Simulation summary

When lutetium monogermanide (Cmcm) is calculated with GGA-PBE, the calculated energy band gap is 0.00 eV.
When the calcium scandium niobium oxide Ca₂ScNbO₆ (P2₁/c) is calculated with r²SCAN, the mass per unit volume is 4.28 g/cm^3, the formation energy with respect to competing phases is -25 meV/atom and the energy of cohesion is 6.59 eV/atom.
When the (010) surface plane of radium beryllium selenide RaBeSe₂ (P2₁/c) is calculated with r2SCAN+rVV10, the VBM depth below vacuum is 4.97 eV.
We ran r²SCAN on Sr₃NaSbO₆ (R3̄c) and found that its E_f is -2.59 eV/atom.
We ran a calculation of Ce³⁺'s light (PBEsol ΔSCF and a learned potential's force constants) on α-Sr3(PO4)2 (R-3m) and found that its width of each of the two Ce³⁺ emission bands at 300 K is 274 meV.
We ran the learned potential PET-OMat (on structures that it relaxed and DFT didn't) on SmMgAu2 (Fm-3m) (ion: H, by: interstitial) and found that its ML-potential diffusion barrier for interstitial H is 0.09 eV and its energy barrier for interstitial hydrogen migration in three dimensions from a machine-learned interatomic potential is 0.09 eV.
When HF + O=C(O)C(F)(F)C(F)(F)F (120 °C, 15000 Pa) is calculated with B3LYP-D3(BJ) saddle energies with OrbMol vibrations in Eyring rates (remark: the pressure is the additive's, beside 1,000 Pa of HF), the branching fraction of the additive-assisted channel in nitride etching is 1, the log₁₀[ER_nitride/(nm/min)] is 0.34 and the log₁₀ of the selectivity S for nitride is 9.02.
When Zr₁₂P₁₃Se₁₁ (112) (Pmm2) is calculated with r2SCAN+rVV10, the surface energy σ is 1.21 J/m^2.